Formula	Space group	observed	Theory	low-frequency dielectric constant
ScInS3	Cmc21	-	r2SCAN and r2SCAN+rVV10	12.2
cobalt(II) pyrovanadate	P2₁/c, no. 14	-	r2SCAN+U and HSE06	9.3
manganese dibromide	P3̄m1, no. 164	-	r2SCAN+U+rVV10 and HSE06	7.2
lithium manganese hydroxysulfate	P2₁/c, no. 14	-	r2SCAN+U and HSE06	6.7
ScCuSrSe₃	Cmcm, no. 63	-	DFT (r2SCAN)	18.9
rhombohedral YOF	R-3m	-	DFT (r2SCAN)	12.3
Pb₂BaIF₅	P4/nmm, no. 129	-	DFT (r2SCAN)	22.5
AlNi₂Zr₂Sb	I4̄2d, no. 122	-	DFT (r2SCAN)	26.0
Cu2HfTe3	C2/m	-	DFT (r2SCAN)	17.8
antiperovskite Sr3SbN	Pm-3m	-	r2SCAN and r2SCAN+rVV10	27.4
GaInZnSe₄	I4̄, no. 82	-	r2SCAN and r2SCAN+rVV10	10.1
ordered In₀.₇₅Al₀.₂₅Sb	P4̄3m, no. 215	-	r2SCAN and r2SCAN+rVV10	15.2
TiZrCa₂Si₂O₁₀	P1̄, no. 2	-	DFT (r2SCAN)	19.2
InScS₂	R3̄m, no. 166	-	DFT (r2SCAN)	69.3
Sn₃SrS₄	Pm, no. 6	-	r2SCAN and r2SCAN+rVV10	29.9
RbHTeOF4	C2/c	-	DFT (r2SCAN)	5.7
apatite-type Os₃Ba₅O₁₅Cl	-	-	r2SCAN and HSE06	10.5
BiMgSr₂Sb	Cmc2₁, no. 36	-	r2SCAN and r2SCAN+rVV10	14.7
SbB₂O₄F	P3₂, no. 145	-	DFT (r2SCAN)	14.9
tin(IV) sulfide	R3̄m, no. 166	SnS2 (P-3m1): static permittivity 17.8 (in the basal plane)	r2SCAN and r2SCAN+rVV10	12.9
CuC₃NH₄I	P1̄, no. 2	-	r2SCAN and r2SCAN+rVV10	5.0
TiMnO₄	P2₁/c, no. 14	-	r2SCAN+U and HSE06	49.6
TaCl4	C2/m	-	r2SCAN and r2SCAN+rVV10	6.4
Pt₂BaS₃	P4₁2₁2, no. 92	-	DFT (r2SCAN)	15.8